WC predicts that a two-dimensional (2D) nanosheet of InI3 (indium triiodide) has a calculated direct band gap of 2.001 eV.
MACE-MPA-0 (machine-learned potential) gives cubic C2InLa6Sb (#225) a cell volume per atom of 27.3 Å³ per atom.
TPSS gives CuPtO3 (Cmmm) a density of electronic states g(E) within roughly 0.2 eV on either side of the Fermi level of 0.505 states/eV per atom.
PBEsol predicts that tetragonal intermetallic TiRu2Al (#123) has a density of electronic states g(E) within roughly 0.2 eV on either side of the Fermi level of 0.645 states/eV per atom and a mean Fermi speed of 3.850 10⁵ m/s.
r2SCAN gives trigonal Hf3S5Se3Sn (#156) (remark: doubtful: it includes the strain energy of another functional's geometry) a formation enthalpy of -1.43 eV per atom.
SevenNet-l3i5 (machine-learned potential) predicts that tetragonal intermetallic Ag3LaZr2 (#123) has an incompressibility of 77 GPa.
r2SCAN predicts that hexagonal intermetallic GdPdSn (#189) has a C13 of 78.16 GPa, a C33 of 138.8 GPa, a C44 of 56.23 GPa, a highest spin magnetic moment among all atomic sites of 7.137 μ_B, a νH of 0.294 and a longitudinal wave velocity of the polycrystalline aggregate of 4.134 km/s.
PET-MAD-S 1.6 (machine-learned potential) predicts that RbAg3Cl6 (Cmmm) has a lowest zone-centre optic mode frequency (negative when imaginary) of -70.51 cm^-1.
LDA gives tetragonal intermetallic TiRu5Al4 (#123) (P = 5 GPa) a calculated energy band gap of 0.00 eV.
HSE06 gives tetragonal calcium lutetium oxide Ca2Lu2O5 (#123) a cell volume per atom of 15.3 Å³ per atom.
r2SCAN predicts that tetragonal strontium scandium sulfide SrSc2S4 (#97) has a cell volume per atom of 26.3 Å³ per atom. Experimentally, SrSc2S4 (Pnma) has a volume of 21.44 Å³/atom (diffraction).
HSE06 gives cubic gold silicide Au2Si (#225) a calculated energy band gap of 0.00 eV.
PBEsol gives CaZnPH (P63mc) a calculated energy band gap of 0.74 eV.
QSGW predicts that orthorhombic intermetallic RuGa2 (#70) (ε_biax = +0.5% in the (001) plane) has a calculated direct band gap of 1.619 eV.
mTASK gives orthorhombic scandium aluminum gallium nitride ScAl2GaN4 (#65) a conduction-band effective mass of 0.53 m_e.
PBEsol predicts that monoclinic intermetallic NbIr2 (#12) (remark: without LO-TO splitting) has a top zone-centre optical mode of 239 cm^-1.
r2SCAN predicts that orthorhombic yttrium scandium aluminum nitride Y2ScAlN4 (#65) has a polycrystalline transverse sound velocity of 4.873 km/s and a Debye characteristic temperature from elastic data of 689.4 K.
r2SCAN gives tetragonal intermetallic MgHfPtZn (#129) a density of electronic states g(E) within roughly 0.4 eV on either side of the Fermi level of 0.380 states/eV per atom.
r2SCAN predicts that L12 Fe3Ga has a density of electronic states g(E) within roughly 0.2 eV on either side of the Fermi level of 0.388 states/eV per atom, a mean Fermi speed of 3.610 10⁵ m/s, a spin polarization ratio near the Fermi energy of -42.90 % and a highest spin magnetic moment among all atomic sites of 2.586 μ_B. In experiments on Fe3Ga (Fm-3m), the ordered moment is 1.7 μB (for Fe).
mBEEF predicts that Zr4ZnCd (P4/nmm) (remark: doubtful: it includes the strain energy of another functional's geometry) has a formation enthalpy of -0.17 eV per atom.
PET-MAD-S 1.6 (machine-learned potential) gives hexagonal intermetallic LaGa2 (#191) (remark: without LO-TO splitting) a top zone-centre optical mode of 218 cm^-1.
r2SCAN predicts that tetragonal intermetallic Hf4FeZn3 (#123) (magnetic ordering: ferromagnetic) has a density of electronic states g(E) within roughly 0.4 eV on either side of the Fermi level of 0.475 states/eV per atom, a spin polarization ratio near the Fermi energy of 11.50 % and a highest spin magnetic moment among all atomic sites of 1.596 μ_B.
r2SCAN gives MnFe2Al3 (Cmmm) (on the lattice of MnFe2Ga3) a magnetic moment per atom of 1.12 Bohr magnetons per atom.
HSE06 predicts that rhombohedral SSe3Sn5Te (#160) (with the lattice vectors of Pb5SSe3Te) has a calculated energy band gap of 0.52 eV.